* scrutinyite-type SnO₂, -3% biaxial strain in the (100) plane: DSH computed band gap 4.25 eV [measured: SnO2 (Pbcn): band gap = 3.74 eV (film, optical transmission)]
* Hf₄ZrTiS₂Se₁₀ (P1, No. 1), +3% biaxial strain in the (001) plane: vdW-DF-cx computed band gap 0.33 eV
* Rh₂CoPtAl₄ (R3̄m, No. 166), -1% biaxial strain in the (0001) plane: GGA-PBEsol magnetic moment 0.11 μB/atom
* TaNbMoS₆ (Cm, No. 8): TASK (remark: doubtful) density of states within about 0.2 eV of the Fermi level 0.213 states/eV per atom